PbO in Cmcm / rev-vdW-DF2 / formation energy per atom: -1.16 eV per atom [observed: PbO (β (yellow)): formation enthalpy = -51.94 kcal/mol (298 K)]
NaFePO4 in Pnma / DFT-r2SCAN / volume: 11.0 A^3/atom [observed: volume = 11.12 Å³/atom (diffraction)]
Mg3MnTe4 in Pm / r2SCAN+rVV10 / shear modulus: 11 GPa / Young's modulus: 29 GPa
Co9Ga8Ge2 in R-3m / DFT-r2SCAN / mass density: 8.95 g/cc / signed distance to the hull of all other phases (positive above): 29 meV/atom
LaInS₃ in #62 / r2SCANh / computed energy gap: 1.89 eV
CrMoBr6 in P42/m / r2SCAN+U+rVV10 / formation energy per atom: -0.90 eV per atom
TlMn₂F₅ in #65 / r2SCAN+U / formation energy per atom: -2.69 eV per atom
ordered RbAlSe₁.₅S₀.₅ in #8 / r2SCAN+rVV10 / formation energy per atom: -1.37 eV per atom
Lu₁₂Mg₃Ni₂ in #139 / DFT-r2SCAN / mass density: 8.77 g/cc / signed distance to the hull of all other phases (positive above): 40 meV/atom / E_coh: 4.00 eV per atom / DOS(EF): 0.78 per eV per atom
CaNiO₃ in #186, NSP calculation / DFT-r2SCAN / volume: 11.2 A^3/atom
Ra₂BaPoO₆ in #225 / DFT-HSE06 / volume: 18.6 A^3/atom
Ca₂Zr₃O₈ in #166 / DFT-HSE06 / net spin moment: 0.00 μB/atom
LuTl2 in I4/mmm / DFT-r2SCAN / net spin moment: 0.12 μB/atom
SrP₂N₄ in #82 / DFT-r2SCAN / formation energy per atom: -0.96 eV per atom
SrPtSi₃ in #65 / DFT-r2SCAN / volume: 19.7 A^3/atom
Tb₂TmNbO₇ in #8 / DFT-PBE / volume: 13.5 A^3/atom
Mn2TiRuO6 in R3 / r2SCAN+U / maximum on-site magnetic moment: 4.04 μ_B / μ_0M_s: 0.86 T / energetic preference for ferromagnetism over the lowest-lying alternative ordering: 24 meV per magnetic atom
Cs₂RuO₄Cl₂ in #160 / DFT-r2SCAN / net spin moment: 0.00 μB/atom
3R-TaS₂ in #160 / rev-vdW-DF2 / formation energy per atom: -1.13 eV per atom [observed: TaS2 (hexagonal): formation enthalpy = -354 kJ/mol, or -1.223 eV/atom (298 K)]
Ag₂AlCrO₄ in #166 / DFT-r2SCAN / volume: 11.4 A^3/atom
K2HfTe3 in Cmc21 / DFT-PBE / mass density: 4.30 g/cc / E_coh: 3.54 eV per atom
VMn₂Sb₃ in #193 / DFT-r2SCAN / mass density: 6.69 g/cc / signed distance to the hull of all other phases (positive above): 21 meV/atom / E_coh: 3.35 eV per atom / DOS(EF): 0.36 per eV per atom
KNaPtS₂ in #36 / r2SCAN+rVV10 / formation energy per atom: -1.06 eV per atom
MgWO₄ in #5 / DFT-PBE / mass density: 2.76 g/cc / signed distance to the hull of all other phases (positive above): 23 meV/atom / E_coh: 6.15 eV per atom [observed: MgWO4 (P2/c): density = 6.89 g/cm³]